Calculated properties

Within HSE06@PBE, hexagonal La$_{2}$O$_{2}$S (P$\bar{3}$m1, No. 164) (pressurized to 4 GPa) is found to have a calculated energy gap of 4.48 eV.
Nb2AsP (P-6m2) was studied in PBEsol, where its DOS within ~0.2 eV of E$_{F}$ equals 0.224 states/eV per atom, its Fermi-surface average of v$_{F}$ equals 3.127 10⁵ m/s, its G$_{VRH}$ equals 114.7 GPa, its polycrystalline Young's modulus (Hill) equals 285.4 GPa, its C$_{11}$ equals 263.0 GPa and its C$_{12}$ equals 107.6 GPa.
C$_{3}$Hf$_{2}$Ta (P$\bar{3}$m1, No. 164) was studied in AM05, where its V/N equals 11.7 A^3/atom.
Experiment gives AgInO2 (3-layer polytype, R-3m) a highest zone-centre phonon of 614 cm⁻¹ (powder, Raman). Within PET-OMAD-S (machine-learned potential), 2H-AgInO$_{2}$ (P6$_{3}$/mmc, No. 194) (remark: without LO-TO splitting) is found to have a top zone-centre optical mode of 639 1/cm.
Within r2SCAN, AuCu3-type YIn3 (Pm-3m) is found to have an e-ph coupling constant of 0.498 and an electron mean free path at 300 K of 9.405 nm.
Within r2SCAN, AlB2-type B$_{2}$Zr is found to have a DOS within ~0.4 eV of E$_{F}$ of 0.089 states/eV per atom.
Within PET-OMAD-S (machine-learned potential), ordered Co$_{2}$Hf$_{0.5}$Zr$_{0.5}$Si$_{2}$ (Cmmm, No. 65) is found to have an isotropic aggregate V$_{S}$ of 3.653 km s⁻¹ and a Debye temperature from elastic constants of 513.4 K.
Within PBEsol, cubic antiperovskite IK$_{3}$O (remark: without LO-TO splitting) is found to have a top zone-centre optical mode of 214 1/cm.
As measured, unstrained AgAlS2 (chalcopyrite, I-42d) has a density of 3.94 g/cm³. As measured, unstrained AgAlS2 (P3m1) has a = 3.5, c = 6.84 Å (diffraction). AgAlS$_{2}$ (P3m1, No. 156) (+1.5% [0001] uniaxial strain) was studied in PBEsol, where its lattice parameter a equals 3.480 angstrom, its unit-cell parameter c equals 6.858 angstrom, its ρ$_{calc}$ equals 4.593 g/cc, its mean nearest-neighbour distance equals 2.404 angstrom, its shortest Ag–neighbor distance in the first coordination shell equals 2.412 angstrom and its maximum distance from Ag to its first-shell neighbors equals 2.675 angstrom.
Measurements on W (Im-3m) find a product of resistivity and mean free path of 10.1 10⁻¹⁶ Ω m² (film, by Fuchs' model, Fuchs-Sondheimer fit of resistivity against thickness). Measurements on unstrained W (Im-3m) find a plasma energy of 6.4 eV and a plasma energy of 6.2 eV (295 K, Drude fit). Within PBEsol, W ((111) in-plane biaxial strain of +2%) is found to have a DOS within ~0.2 eV of E$_{F}$ of 0.457 states/eV per atom, a Fermi-surface average of v$_{F}$ of 7.950 10⁵ m/s, a direction-averaged Drude plasma frequency of 7.573 eV, an ab-plane unscreened plasma frequency of 7.512 eV, a bare c-axis plasma frequency ω$_{p}$,c of 7.694 eV and a mean ρ$_{0}$ × λ over crystal directions of 8.350 10⁻¹⁶ Ω m².
Experiment gives B2Os (Pmmn) a band gap of 0 eV (a metal, no gap). Within PBEsol, ReB2-type B$_{2}$Os is found to have a calculated energy gap of 0.00 eV.
C$_{2}$SiZr (R3m, No. 160) (pressurized to 20 GPa) was studied in PBE0@PBE, where its calculated energy gap equals 2.33 eV.